Simulation summary

According to r2SCAN+U, LiCrO2 (space group P63mc) has a volume per atom of 8.8 Å^3/atom. Measurements on LiCrO2 (R-3m) find a volume of 8.76 Å³/atom (diffraction).
At the a learned potential, which relaxed it where DFT didn't level, GdO3H4Cl (space group P21/m) shows an average atomic volume at the MLIP-relaxed geometry of 11.39 Å^3/atom, a formation energy (MLIP relaxation, no DFT) of -1.858 eV per atom and an energy above hull after MLIP-only relaxation of 72 meV/atom.